Computed values

1. palmierite-type strontium orthovanadate, -0.75% [1-100] uniaxial strain: DFT (PBEsol) volume 13.8 Å³/atom [experiment: unstrained Sr3V2O8 (R-3m): volume = 14.10 Å³/atom (diffraction)]
2. fcc Ar [Fm-3m], at 2 GPa: rVV10 volume 27.9 Å³/atom
3. ZrAl2N [Cmmm]: RPA@r2SCAN (remark: doubtful: it includes the strain energy of another functional's geometry) formation energy -0.63 eV/atom
4. Ta2Cd [I4/mmm]: PET-OMat-S (machine-learned potential) volume 19.1 Å³/atom
5. Cr3As [Pm-3n]: r2SCAN meta-GGA density of states within about 0.2 eV of the Fermi level 0.757 states/eV per atom
6. CSi5 [P2/c]: optB88-vdW (remark: doubtful: it includes the strain energy of another functional's geometry) formation energy 0.15 eV/atom
7. C2H3AgClN [P2_1/m], pressure: 4.5 GPa: rev-vdW-DF2 (remark: doubtful) hole mass (harmonic mean over directions) 1.583 m_e
8. Fe5Pt4Ni [P4/mmm], +1.5% [001] uniaxial strain: PET-OMat-S (machine-learned potential) energy relative to the unstrained cell 2.011 meV/atom, uniaxial stress, positive in tension 3.315 GPa
9. Ga3Al3N4As2 [P3m1]: MACE-MPA-0 (machine-learned potential) volume 14.2 Å³/atom
10. MnRuZn4 [Immm]: MACE-MPA-0 (machine-learned potential) (remark: not the ground state) shear modulus (Hill average) 64.35 GPa, Young's modulus (Hill average) 165.6 GPa, Poisson's ratio (Hill average) 0.287, longitudinal speed of sound in a polycrystal 5.110 km/s, transverse speed of sound in a polycrystal 2.795 km/s, elastic Debye temperature 384.7 K
11. Sn3Ge3Se2Te4 [Cm]: AK13 calculated band gap 0.81 eV
12. GaS (gallium(II) sulfide) [R-3m], under biaxial strain of -2% in the (10-10) plane: r2SCAN+rVV10 hole mass (harmonic mean over directions) 0.455 m_e
13. CeFe2Al3 [P6/mmm]: r2SCAN meta-GGA (remark: doubtful) volume 17.0 Å³/atom
14. Cr2Pd3Pt5 [Pm], ferromagnetic: HSE06 hybrid DFT (remark: doubtful: the cell isn't fully relaxed) volume 15.0 Å³/atom
15. MnSn3O8 [R-3m]: rev-vdW-DF2 density 6.005 g/cm³, mean distance to the nearest neighbour 2.010 Å, lattice constant a 6.325 Å, lattice constant c 12.91 Å, mean distance from the Sn site to its 6 nearest neighbours 2.105 Å
16. CdHfO3 (cadmium hafnate) [R-3], in the CaHfO3 lattice: DFT (PBEsol) (remark: doubtful) hole mass (harmonic mean over directions) 1.899 m_e
17. PbSi5Ge6 [P3m1], pressure: 1 GPa: DFT (PBEsol) volume 22.4 Å³/atom
18. Hf4MoSi3 [I4/mcm], under biaxial strain of +1.6% in the (110) plane: TM calculated band gap 0.00 eV
19. CrRu2MgZn [Pmmn], +1.5% biaxial strain in the (100) plane: r2SCAN meta-GGA lattice constant a 2.913 Å, lattice constant b 16.43 Å, lattice constant c 5.947 Å, density 8.025 g/cm³, mean distance to the nearest neighbour 2.578 Å, shortest distance from Cr to its first shell of neighbours 2.508 Å
20. BAlN2 [Pca2_1], under biaxial strain of +3% in the (001) plane: r2SCAN meta-GGA hole mass (harmonic mean over directions) 0.674 m_e, energy relative to the unstrained cell 24.64 meV/atom, mean in-plane stress, positive in tension 16.16 GPa
21. C5H6N2O5 [P-1]: MS1 calculated band gap 2.75 eV
22. V5RhIn2 [P-4m2], +3% shear strain between [100] and [001]: r2SCAN meta-GGA mean distance to the nearest neighbour 2.513 Å, shortest distance from Rh to its first shell of neighbours 2.491 Å, longest distance from Rh to its first shell of neighbours 3.085 Å
23. NbWMoS6 [Cm], in the NbWMoSe6 lattice: optB88-vdW density of states within about 0.2 eV of the Fermi level 0.260 states/eV per atom
24. MgCd4SSe4 [R3m]: r2SCAN meta-GGA formation energy -0.90 eV/atom
25. Mg2BeZn2Te5 [I-4m2], -2.4% strain along [110], no Poisson relaxation: MS0 energy relative to the unstrained cell 3.521 meV/atom, uniaxial stress, positive in tension -1.673 GPa
26. TaW2Rh [Fm-3m]: r2SCAN meta-GGA volume 16.0 Å³/atom
27. CsIBr [C2/m], ordered C2/m structure with 50% unlike-atom pairs: HSE06 hybrid DFT energy relative to the Cm order with 100% unlike pairs -47.46 meV/atom
28. InNbO4 [Cc]: SevenNet-0 (machine-learned potential) volume 12.8 Å³/atom [experiment: InNbO4 (P2/c): volume = 11.96 Å³/atom (diffraction)]
29. Ti2MnFeIr2Al2 [P-4m2], in the Hf2MnFeIr2Al2 lattice: HSE06 hybrid DFT magnetic moment 0.88 μB/atom
30. MnP-type zirconium monotelluride [Pnma], pressure: 2 GPa: DFT (PBEsol) density of states within about 0.2 eV of the Fermi level 0.401 states/eV per atom
31. Li2HgSnS2Te2 [C2]: PET-MAD-S 1.6 (machine-learned potential) bulk modulus 31 GPa
32. RbAsH4 [C2]: DFT (PBEsol) mean distance from the H site to its first shell of neighbours 1.688 Å